Computed values

## Cs2PbCl2At2 in I4/mmm, at 6 GPa
HSE06 hybrid DFT results
remark: without LO-TO splitting
highest optical phonon frequency at Γ: 228 cm^-1

## LaScIn2O6 in R-3, -0.8% uniaxial strain along [11-20]
r2SCAN meta-GGA results
ε(0): 15.2

## PtZrHfSe6 in P3m1, (0001) biaxial strain, ε = +1%
rVV10 results
remark: without LO-TO splitting
highest optical phonon frequency at Γ: 240 cm^-1

## HgCuAgSiTe4 in I-4
HSEsol results
calculated bandgap: 0.73 eV

## CuNaC2 in P4/mmm
PET-MAD-S 1.6 (machine-learned potential) results
Hill shear modulus: 21.14 GPa
Young's modulus E in the Hill approximation: 55.05 GPa
elastic stiffness constant C11: 46.43 GPa
elastic stiffness constant C12: 15.69 GPa
elastic stiffness constant C13: 1.93 GPa
elastic stiffness constant C33: 439.6 GPa

## K2MoF5 in P4/mmm
G0W0+BSE results
remark: not the ground state
ground-state direct-exciton binding energy: 4.337 eV

## Au3Cu in P4/mmm
EAM (force field) results
remark: without LO-TO splitting
highest optical phonon frequency at Γ: 179 cm^-1

## Pb2BaS3 in Immm
DFT (PBEsol) results
E_form: -1.09 eV per atom

## BiCu3Te4 in C2/m
DFT-LDA results
remark: doubtful: it includes the strain energy of another functional's geometry
E_form: 0.05 eV per atom

## Ag5Ni in Cmmm, (001) biaxial strain, ε = -0.75%
EAM (force field) results
lowest zone-centre optic mode frequency (negative when imaginary): 95.80 cm^-1

## NiRh2InC in P4/mmm
r2SCAN meta-GGA results
V/N: 12.9 Å3/atom

## AlGaPSb in Pmc2_1
DFT (PBEsol) results
K_0: 66 GPa

## Al2ScGaN4 in Cm
rVV10 results
direction-averaged hole mass m_h (harmonic mean): 0.674 m_0

## RhBaGeSi2 in I4mm
HSEsol results
calculated bandgap: 0.00 eV

## Ba2Cu3Se5 in Cmmm
HSE06 hybrid DFT results
E_form: -0.94 eV per atom

## GaAl2Cu3S6 in C2/m
HSE06 hybrid DFT results
mean nearest-neighbour (NN) distance of gallium for a coordination number of 6: 2.450 angstrom
mean nearest-neighbour (NN) distance of aluminum for a coordination number of 6: 2.414 angstrom

## Sb2O2S in C2/c
TASK results
CBM effective mass: 0.41 m_0

## ZnPd6Hf in P4/mmm
DFT (PBEsol) results
E_form: -0.63 eV per atom

## Co4N in Pm-3m, (111) biaxial strain, ε = +3%
r2SCAN+rVV10 results
V/N: 10.4 Å3/atom

## IrRbSe2 in R-3m
r2SCAN meta-GGA results
remark: doubtful: two programs disagree under PBEsol
c-axis κ_lat at 300 K: 2.464 W/(m·K)

## SiSn in P-6m2, external pressure of 2 GPa
PET-OMAD-S (machine-learned potential) results
remark: without LO-TO splitting
highest optical phonon frequency at Γ: 442 cm^-1

## OsO4 in I-42m, external pressure of 8 GPa
HSE06+D3 results
a-axis lattice constant: 4.068 angstrom
lattice parameter c: 7.658 angstrom
ρ_calc: 6.662 g/cm³
change in cell volume: -28.51 %
experimental value: OsO4 (monoclinic, C2/c) at ambient pressure: density = 4.91 g/cm³

## Rh2PtAl3 in P4/mmm, on the lattice of Rh2CuAl3
r2SCAN meta-GGA results
N(E) within ~0.2 eV of E_F: 0.425 states/eV per atom
direction-averaged Drude plasma frequency: 5.564 eV
Drude plasma frequency for light polarized in the basal plane: 5.377 eV
ω_p ∥ c: 5.920 eV
(ρλ)_avg over directions: 10.47 10⁻¹⁶ Ω m²
ab-plane ρ × λ: 11.76 10⁻¹⁶ Ω m²

## NbPdGa in Fmm2
PBEsol+DMFT results
max. long-lived d moment (PM state): 0.067 Bohr magnetons
instantaneous d-shell moment (maximum over sites): 1.740 Bohr magnetons
quasiparticle mass enhancement: 1.087

## Th2N2ClF in R3m
DFT (PBEsol) results
remark: doubtful: the cell and its end members may not have kept one structure
mixing energy relative to ThNF and ThNCl in the R-3m structure: 17.11 meV/atom

## ZnSrO2 in R-3m, (10-10) biaxial strain, ε = -1%
DFT (PBEsol) results
calculated min. direct gap: 3.054 eV
experimental value: ZnSrO2 (Pnma): band gap = 3.95 eV (nanostructure, optical absorption edge)

## Zn4P2IBr in I-4
r2SCAN meta-GGA results
ρ_calc: 4.474 g/cm³
average nearest-neighbour interatomic distance: 2.413 angstrom
a-axis lattice constant: 5.839 angstrom
lattice parameter c: 11.55 angstrom
average nearest-neighbor distance at the 4-coordinate P site: 2.281 angstrom

## Ga5N2Sb3 in R3m
PET-MAD-S 1.6 (machine-learned potential) results
elastic stiffness constant C11: 12.11 GPa
elastic stiffness constant C12: 117.9 GPa
elastic stiffness constant C13: 48.35 GPa
elastic stiffness constant C33: 140.1 GPa
elastic stiffness constant C44: 22.37 GPa

## Ba4SbSe2Br in I4/mmm
HSE06 hybrid DFT results
calculated bandgap: 1.17 eV

## InGeS in P4/nmm, lattice parameters set to YGeS values
MACE-MPA-0 (machine-learned potential) results
remark: without LO-TO splitting
highest optical phonon frequency at Γ: 184 cm^-1

## PbSi3CGe3 in Pmm2, (100) biaxial strain, ε = +2.4%
HSE06 hybrid DFT results
lowest zone-centre optic mode frequency (negative when imaginary): 81.05 cm^-1

## FeRu3Pt8 in C2/m
DFT (PBEsol) results
remark: not the ground state
mean nearest-neighbour (NN) distance of ruthenium for a coordination number of 12: 2.690 angstrom
mean nearest-neighbour (NN) distance of iron for a coordination number of 12: 2.689 angstrom